{"compound": "rhombohedral Ba3W2O9", "space_group": "R-3c", "system": "Zn(W), 1/4 substitution", "method": "DFT (r2SCAN)", "lattice constant a [Å]": 10.25, "lattice constant c [Å]": 13.73, "mean distance from the doped site to its 3 nearest neighbours [Å]": 1.935, "change in volume per atom [%]": -0.161}
{"compound": "La6AlSb2", "system": "slab model of the (10-10) surface, film thickness ~7 Å, plane indexed on the ordered lattice", "method": "hybrid DFT (HSE06)", "work function [eV]": 2.7}
{"compound": "TlSbTeO6", "space_group": "P312", "system": "(11-20) surface, 5.3 Å film", "method": "HISS", "remark": "doubtful: it includes the strain energy of another functional's geometry", "surface energy [J/m²]": 0.7}
{"compound": "trigonal In2GaAl3As6", "space_group": "P3m1", "method": "hybrid DFT (HSE06)", "computed widest gap near the Fermi level [eV]": 1.253, "computed gap between filled and empty levels [eV]": 1.253}
{"compound": "triclinic PbSnSTe", "space_group": "P-1", "system": "I(Te) (next to 4 Pb and 2 Sn), 1/8 substitution", "method": "BLYP", "remark": "doubtful: it includes the strain energy of another functional's geometry", "substitution energy [eV]": -0.1}
{"compound": "tetragonal Ti2IrGe2(100) slab", "space_group": "P4/mnc", "system": "thickness t = 12.8 Å", "method": "r2SCAN+SOC", "remark": "doubtful: it includes the strain energy of another functional's geometry", "surface energy [J/m²]": 1.6}
{"compound": "cubic LaScAgGa", "space_group": "F-43m", "system": "Sc(La)^×, 32-atom host supercell, chemical potentials taken from the elemental phases", "method": "rMS-RPBEl", "remark": "doubtful: it includes the strain energy of another functional's geometry", "formation energy [eV]": -0.2}
{"compound": "orthorhombic ZnSnO3", "space_group": "Pnc2", "system": "V(O)^× (site 4 of 4), 40-atom host supercell, chemical potentials taken from the elemental phases", "method": "mBEEF", "remark": "doubtful: it includes the strain energy of another functional's geometry", "formation energy [eV]": 3.4}
{"compound": "trigonal Fr2BiF6(10-11) slab", "space_group": "P-3m1", "system": "thickness t = 7.6 Å", "method": "DFT (r2SCAN)", "surface energy [J/m²]": 0.2}
{"compound": "rhombohedral Nb2Cr3Fe", "space_group": "R-3m", "system": "Sc(Nb), 1/8 substitution", "method": "DFT (r2SCAN)", "lattice constant a [Å]": 4.813, "lattice constant c [Å]": 12.39, "mean distance from the doped site to its 16 nearest neighbours [Å]": 2.912, "change in volume per atom [%]": 0.517}
{"compound": "cubic PtPdCu2(110) slab", "space_group": "Fm-3m", "system": "thickness t = 8.4 Å", "method": "MGGAC", "remark": "doubtful", "density of states within about 0.2 eV of the Fermi level [states/eV per atom]": 1.283}
{"compound": "monoclinic LaY3Si4", "space_group": "Cm", "method": "mBEEF", "volume [Å³ per atom]": 23}
{"compound": "monoclinic InGa2Al5P8", "space_group": "Pm", "system": "Al(Ga)^× (site 1 of 2), calculated in a cell of 32 atoms", "method": "DFT (r2SCAN)", "computed widest gap near the Fermi level [eV]": 1.906, "computed gap between filled and empty levels [eV]": 1.906}
{"compound": "orthorhombic Zn5IrPd10", "space_group": "Immm", "method": "DFT (r2SCAN)", "computed band gap [eV]": 0.0}
{"compound": "tetragonal Al3PAs2", "space_group": "I-4m2", "system": "P(i)^×, calculated in a cell of 30 atoms", "method": "AM05", "remark": "doubtful", "net spin moment of the cell [μB]": 0.402, "largest spin moment on one atom [μB]": 0.049}
{"compound": "monoclinic BaSrBi4O8", "space_group": "Cm", "method": "EV93", "computed band gap [eV]": 2.9}
{"compound": "LaRu2B2", "space_group": "Fddd", "system": "(010) surface, 4.5 Å film", "method": "hybrid DFT (HSE06)", "work function [eV]": 3.5}
{"compound": "Cd3ZnS3Se", "space_group": "Cm", "system": "(010) surface, 4.1 Å film", "method": "DFT (r2SCAN)", "electron affinity [eV]": 3.5}
{"compound": "tetragonal UFe2P2", "space_group": "I4/mmm", "system": "Ru(Fe), 1/10 substitution", "method": "DFT-PBEsol", "lattice constant a [Å]": 3.776, "lattice constant c [Å]": 9.261, "mean distance from the doped site to its 4 nearest neighbours [Å]": 2.304, "change in volume per atom [%]": 1.553}
{"compound": "orthorhombic Ga4AlAsSb4", "space_group": "Imm2", "system": "Al(Sb)^× (site 1 of 4), calculated in a cell of 30 atoms", "method": "DFT-PBEsol", "remark": "doubtful", "net spin moment of the cell [μB]": 0.217, "largest spin moment on one atom [μB]": 0.030}
{"compound": "TiSi7C8", "space_group": "Cm", "system": "neutral Si vacancy (site 2 of 7), 32-atom cell, from the pure elements", "method": "PET-OMat-S+D3(BJ) (machine-learned potential)", "remark": "doubtful: the cell, or its vacuum, may be too small for this result", "formation energy [eV]": 5.7}
{"compound": "orthorhombic InPd4Sb3", "space_group": "Imm2", "method": "r2SCAN+SOC", "computed band gap [eV]": 0.0}
{"compound": "tetragonal NaCuAgPS4", "space_group": "I-4", "method": "hybrid DFT (HSE06)", "volume [Å³ per atom]": 21}
{"compound": "orthorhombic FrZnI3(010) slab", "space_group": "Cmc21", "system": "thickness t = 22.1 Å", "method": "hybrid DFT (HSE06)", "electron affinity [eV]": 2.5}
{"compound": "orthorhombic HfPtSi", "space_group": "Pnma", "system": "Fe(Si), 1/8 substitution", "method": "DFT-PBEsol", "remark": "doubtful: the moment doesn't fit the electron count, so bands are partly filled on this k-mesh", "net spin moment of the cell [μB]": 1.379, "largest spin moment on one atom [μB]": 1.349}
{"compound": "Hf2ZrFe9", "space_group": "R-3m", "system": "Ti substituting for Zr, 1 in 4", "method": "DFT (r2SCAN)", "remark": "doubtful", "lattice constant a [Å]": 4.937, "lattice constant c [Å]": 23.85, "mean distance from the doped site to its 20 nearest neighbours [Å]": 3.087, "change in volume per atom [%]": -0.442}
{"compound": "MoRuGe4", "space_group": "P21/m", "system": "(010) surface, 5.2 Å film", "method": "vdW-DF-C09", "work function [eV]": 4.5}
{"compound": "Zr2Ga", "space_group": "P63/mmc", "method": "PET-MAD-S 1.6 (machine-learned potential)", "volume [Å³ per atom]": 20, "expt.": "Zr2Ga (I4/mcm): volume 20.39 Å³/atom (diffraction)"}
{"compound": "V8Au", "space_group": "I4/mmm", "system": "(100) surface, 8.9 Å film", "method": "DFT-PBEsol", "computed band gap [eV]": 0.0}
{"compound": "rhombohedral Ti6Co7(10-11) slab", "space_group": "R-3m", "system": "thickness t = 12.1 Å", "method": "DFT-PBEsol", "work function [eV]": 4.0}
{"compound": "WSeS", "space_group": "C2/m", "method": "rev-vdW-DF2", "computed band gap [eV]": 0.9, "expt.": "WSeS (P3m1): optical gap 1.89 eV (film, 1 layer, 4 K, reflectance contrast and photoluminescence)"}
{"compound": "monoclinic ZrTiCoNiGe2", "space_group": "Pm", "method": "PET-OMat-S (machine-learned potential)", "shear modulus (Hill average) [GPa]": 74.87, "Young's modulus (Hill average) [GPa]": 192.8, "highest zone-centre vibration of the computed cell [cm⁻¹]": 291.1, "energy of mixing from Zr2CoNiGe2 and Ti2CoNiGe2 in the Pmc21 structure [meV/atom]": 13.52, "Poisson's ratio (Hill average)": 0.287, "longitudinal speed of sound in a polycrystal [km/s]": 5.790}